| crystal | symmetry | case | experiment | theory | result |
|---|---|---|---|---|---|
| CuAu-ordered In<sub>0.5</sub>Ga<sub>0.5</sub>Sb | - | - | - | HSEsol | net spin moment 0.0 μ_B/atom |
| ZnBeO<sub>2</sub> | I-42d, no. 122 | - | - | r2SCAN meta-GGA | κ<sub>L</sub> along the highest-κ direction at 300 K (r2SCAN, BTE) 28.20 W/m·K; increase in κ<sub>L</sub> from natural abundance to isotopically pure at 300 K in r2SCAN 5.8 % |
| Ba<sub>3</sub>In<sub>2</sub>P<sub>4</sub> | C2/c, no. 15 | temperature: 600, carriers: electrons, doping: 19 | - | AMSET, without screening, in r²SCAN with spin-orbit coupling | AMSET-calculated electron mobility μ<sub>e</sub> at 600 K 7 cm²/(V s); S (AMSET, n<sub>e</sub> = 10¹⁹ cm⁻³, T = 600 K) -477 μV K⁻¹; n-type PF_max at 600 K calculated with AMSET 11.0 μW/(cm K²) |
| BeSnSb<sub>2</sub> | I-42d, no. 122 | - | - | r²SCAN+rVV10 | κ<sub>ph</sub>,a (300 K, r2SCAN BTE) 20.97 W/m·K; κ<sub>L</sub> along b at 300 K (r2SCAN, phonon BTE) 20.97 W/m·K; phonon thermal conductivity along the c axis at 300 K from r2SCAN Boltzmann transport calculations 18.27 W/m·K; r2SCAN BTE mean free path Λ<sub>50</sub> at 50% thermal conductivity accumulation at 300 K 650.9 nm; directionally averaged lattice thermal conductivity κ<sub>l</sub> at 300 K for a monoisotopic composition (Peierls–Boltzmann equation, r2SCAN) 20.63 W/m·K; four-phonon contribution to the total scattering rate of heat-carrying phonons at 300 K (BTE, r2SCAN) 7.8 % |
| In<sub>5</sub>Te<sub>6</sub> | C2/m, no. 12 | (010) slab | - | r²SCAN+rVV10 | WF 4.5 eV |
| Ba2ZnSe3 | Pnma | temperature: 300 | - | DFT (PBEsol) | lattice thermal conductivity along the most conductive direction at 300 K from the Boltzmann transport equation with PBEsol 1.88 W/m·K; orientation-averaged κ<sub>ph</sub> at 300 K with all elements monoisotopic, from PBEsol Boltzmann transport 1.33 W/m·K; τ<sub>4ph</sub>⁻¹/τ<sub>tot</sub>⁻¹ of heat-carrying modes (300 K, BTE, PBEsol) 7.0 %; Λ<sub>50</sub> (PBEsol phonon BTE, 300 K) 18.6 nm; a-axis lattice thermal conductivity at 300 K (BTE, PBEsol) 1.01 W/m·K; BTE-calculated LTC parallel to the b axis at 300 K using the PBEsol functional 1.88 W/m·K |
| Cs<sub>2</sub>Te<sub>3</sub> | Cmc2<sub>1</sub>, no. 36 | (130) slab | - | r²SCAN+rVV10 | γ<sub>surf</sub> 0.3 J/m^2 |
| rosiaite-type strontium metaantimonate | - | - | volume 14.35 Å³/atom (294 K, diffraction) | r2SCAN meta-GGA | mean atomic volume 15 Å³/atom |
| Si<sub>3</sub>As<sub>4</sub> | P-43m, no. 215 | - | - | r²SCAN+rVV10 | calculated energy gap 0.6 eV |
| Ag<sub>5</sub>Zn<sub>4</sub>Al | P4/mmm, no. 123 | - | - | r2SCAN meta-GGA | net spin moment 0.0 μ_B/atom |
| Sc2TiN3 | P-3m1 | spin-orbit: if heavy | - | linear response in r²SCAN | λ<sub>ep</sub> 0.37 |
| cadmium tetraphosphide | P2<sub>1</sub>/c, no. 14 | temperature: 300 | - | Boltzmann equation in PET-MAD, on a structure that the potential relaxed and DFT didn't | fractional contribution of the wave-like channel to κ<sub>ph</sub> at T = 300 K from the BTE using a machine-learning potential (MLP) 10.72 %; four-phonon scattering fraction for heat-carrying phonons at 300 K (BTE, MLIP) 14.9 %; phonon mean-free-path at a normalised accumulated thermal conductivity of 0.5 at 300 K (Peierls–Boltzmann equation, ML interatomic potential) 3.1 nm; MLIP lattice thermal conductivity in the a direction at 300 K from the phonon BTE 0.91 W/m·K; lattice thermal conductivity along the b axis at 300 K from the Boltzmann transport equation with a machine-learning potential 1.49 W/m·K; c-axis lattice thermal conductivity at 300 K from the Boltzmann transport equation with a machine-learned potential 1.25 W/m·K |